Simulation summary

| crystal | space group | case | observed | functional | remark | result |
|---|---|---|---|---|---|---|
| hexagonal Au<sub>5</sub>Y<sub>3</sub> | P-62m, No. 189 | - | - | HSE | - | formation energy -0.8 eV/atom |
| triclinic SnZnCu<sub>2</sub>S<sub>3</sub>Se | P1, No. 1 | As at the S position (site 2 of 3), site fraction 1/12 | - | GGA-PBEsol | - | substitution energy 1.4 eV |
| tetragonal Pt<sub>5</sub>YMg<sub>4</sub> | P4/mmm, No. 123 | neutral Pt antisite on the Mg site (10-fold site), 40-atom host supercell, chemical potentials taken from the elemental phases | - | r²SCAN | - | formation energy 1.3 eV |
| (11-20)-oriented rhombohedral InCuO<sub>3</sub> surface | R3m, No. 160 | d<sub>slab</sub> = 6.8 Å | - | GGA-PBEsol | doubtful: the reference from which the result counts may be unsound | surface energy 1.0 J/m2 |
| (100)-oriented tetragonal SnRu<sub>2</sub>Mg<sub>2</sub> surface | P4/mbm, No. 127 | d<sub>slab</sub> = 9.9 Å | - | rev-vdW-DF2 | doubtful: it includes the strain energy of another functional's geometry | surface energy 1.6 J/m2 |
| monoclinic Ta<sub>2</sub>Al<sub>4</sub>C<sub>5</sub> | C2/m, No. 12 | - | - | mBEEF | - | density of states within about 0.4 eV of the Fermi level 0.136 states/eV per atom |
| Y2RhSi2 | - | (100) film, about 13 Å thick (on the ordered crystal's own axes) | - | AM05 | - | work function 3.0 eV |
| trigonal Cu<sub>2</sub>MgSrSi<sub>2</sub> | P-3m1, No. 164 | Sn at the Mg position, site fraction 1/4 | - | TM | - | density of states within about 0.4 eV of the Fermi level 0.418 states/eV per atom |
| La2NiTiO6 | P21/c | (010) surface, 8.3 Å film | - | HSE | - | largest spin moment on one atom 1.737 μB |
| rhombohedral BiSn<sub>2</sub>Au | R3m, No. 160 | - | - | r²SCAN | - | lattice constant a 4.290 Å; lattice constant c 20.62 Å; density 9.752 g/cm³; mean distance to the nearest neighbour 2.920 Å; shortest distance between two atoms 2.825 Å |
| (001)-oriented tetragonal InAs surface | P4<sub>2</sub>/mnm, No. 136 | d<sub>slab</sub> = 6.5 Å | bulk InAs (zinc blende, F-43m): band gap 0.42 eV | GGA-PBEsol | - | calculated smallest direct gap 0.208 eV |
| hexagonal Pb<sub>3</sub>Zr<sub>5</sub>As | P6<sub>3</sub>/mcm, No. 193 | neutral missing Zr atom (8-fold site), 36-atom host supercell, chemical potentials taken from the elemental phases | - | r²SCAN | - | formation energy 2.2 eV |
| Ir2Si | Fm-3m | - | - | HSE | - | density of states within about 0.2 eV of the Fermi level 0.597 states/eV per atom; mean Fermi velocity 8.200 10⁵ m/s |
| orthorhombic Na<sub>2</sub>LiBa<sub>3</sub>SbBi<sub>2</sub> | Amm2, No. 38 | - | - | MACE-MPA-0 (machine-learned potential) | - | transverse speed of sound in a polycrystal 1.652 km/s; elastic Debye temperature 165.3 K |
| MgAg2SiTe4 | I-42m | (100) surface, 12.6 Å film | - | GGA-PBEsol | - | electron affinity 4.7 eV |
| (001)-oriented monoclinic RuTl<sub>2</sub>Cl<sub>2</sub>Br<sub>4</sub> surface | C2/m, No. 12 | d<sub>slab</sub> = 11.7 Å | - | GGA-PBEsol | - | density of states within about 0.2 eV of the Fermi level 0.570 states/eV per atom; spin polarisation near the Fermi level -95.61 %; largest spin moment on one atom 1.208 μB |